{"formula": "neodymium nickel germanide NdNi2Ge2", "sg": "I4/mmm", "xc": "DFT (PBE)", "enthalpy of formation [eV per atom]": -0.64}
{"formula": "copper indium gallium oxide Cu2InGaO4", "sg": "P-3m1", "xc": "DFT (PBEsol)", "remark": "without LO-TO splitting", "highest-frequency Γ mode without LO–TO splitting [cm-1]": 724}
{"formula": "magnesium cobalt fluoride MgCoF4", "sg": "Cmmm", "xc": "PET-OMat-S (machine-learned potential)", "mean atomic volume [Å3/atom]": 11.7}
{"formula": "InGaAl2Se6", "sg": "R3", "case": "+1% uniaxial strain along [11-20]", "xc": "PET-MAD-S 1.6 (machine-learned potential)", "mean atomic volume [Å3/atom]": 22.1}
{"formula": "GeSi2N4", "sg": "Pm", "case": "(001) in-plane biaxial strain of +1.2%", "xc": "DFT (PBEsol)", "distance from N to its farthest first-shell neighbor [Å]": 1.844, "strain perpendicular to the (001) plane [%]": -0.946}
{"formula": "MoCr3O8", "sg": "Cmmm", "case": "at 1.5 GPa", "xc": "DFT (PBE)", "D(E) averaged from about 0.4 eV below to about 0.4 eV above E_F [states/eV per atom]": 0.346, "electron spin polarization in an energy window around E_F [%]": 82.35, "highest spin magnetic moment among all atomic sites [μB]": 2.083}
{"formula": "B1 indium nitride", "xc": "GFN1-xTB (tight binding)", "remark": "without LO-TO splitting", "highest-frequency Γ mode without LO–TO splitting [cm-1]": 257, "experiment": "InN (F-43m): highest zone-centre phonon = 457 cm⁻¹ (film, Raman scattering)"}
{"formula": "GeSc2Se2Te2", "sg": "I-4m2", "xc": "r2SCAN meta-GGA", "m_h* (harmonic average over directions) [m0]": 0.215}
{"formula": "PtCo3SiS2", "sg": "R-3m", "case": "at a pressure of 15 GPa", "xc": "DFT (PBEsol)", "computed band gap E_g [eV]": 0.00}
{"formula": "intermetallic PtFe", "sg": "Pm-3m", "case": "in the CoFe lattice", "xc": "DFT (PBE)", "remark": "without LO-TO splitting", "highest-frequency Γ mode without LO–TO splitting [cm-1]": 282}
{"formula": "tungsten oxide W3O8", "sg": "Cmmm", "case": "(001) in-plane biaxial strain of +1.5%", "xc": "DFT (PBE)", "remark": "doubtful", "D(E) averaged from about 0.4 eV below to about 0.4 eV above E_F [states/eV per atom]": 0.338}
{"formula": "GeScSb3Te7", "sg": "P3m1", "xc": "r2SCAN meta-GGA", "conduction-band effective mass [m0]": 0.20}
{"formula": "magnesium copper sulfide MgCu5S6", "sg": "Cm", "xc": "PET-OMat-S (machine-learned potential)", "bulk modulus B_0 [GPa]": 75}
{"formula": "Ga2PAs", "sg": "Pmn21", "case": "(001) in-plane biaxial strain of +2%", "xc": "GFN1-xTB (tight binding)", "strain energy E_s [meV/atom]": 5.016, "mean biaxial stress (tension positive) [GPa]": 1.714}
{"formula": "SrI2", "sg": "Fm-3m", "case": "+1.5% biaxial strain in the (001) plane", "xc": "GLLB-SC", "computed minimum direct band gap [eV]": 5.591}
{"formula": "tungsten trioxide", "sg": "P-421m", "case": "(001) in-plane biaxial strain of +2%", "xc": "DFT (PBE)", "conduction-band effective mass [m0]": 0.47, "experiment": "unstrained WO3 (P21/c): electron mass = 0.9 m_e (298 K, approximate value)"}
{"formula": "intermetallic MgZn", "sg": "Pm-3m", "xc": "DFT (PBEsol)", "mean atomic volume [Å3/atom]": 17.3}
{"formula": "CaHfRu4Ge4", "sg": "C2/m", "case": "+3.6% shear strain between [001] and [010]", "xc": "MS2", "D(E) averaged from about 0.2 eV below to about 0.2 eV above E_F [states/eV per atom]": 0.500}
{"formula": "vanadium(III) chloride", "sg": "R-3", "xc": "PBE+D3(BJ)", "mean atomic volume [Å3/atom]": 21.9, "experiment": "volume = 22.62 Å³/atom (diffraction)"}
{"formula": "intermetallic TaTiRu2", "sg": "P4/mmm", "case": "[110], [001] shear strain component = +4.5%", "xc": "DFT-LDA", "average v_F [10⁵ m/s]": 3.267}
{"formula": "indium gallium aluminum phosphide InGaAlP3", "sg": "Cm", "case": "at a pressure of 4 GPa", "xc": "MACE-MPA-0 (machine-learned potential)", "mean atomic volume [Å3/atom]": 21.7}
{"formula": "iron telluride", "sg": "F-43m", "xc": "LAK", "remark": "not the ground state; doubtful: it includes the strain energy of another functional's geometry", "enthalpy of formation [eV per atom]": 0.43}
{"formula": "Hf2SnSiO8", "sg": "I-4m2", "xc": "MACE-MPA-0+D3(BJ) (machine-learned potential)", "enthalpy of formation [eV per atom]": -2.98}
{"formula": "Al3N2P", "sg": "P3m1", "xc": "DFT (PBE)", "D(E) averaged from about 0.2 eV below to about 0.2 eV above E_F [states/eV per atom]": 0.108}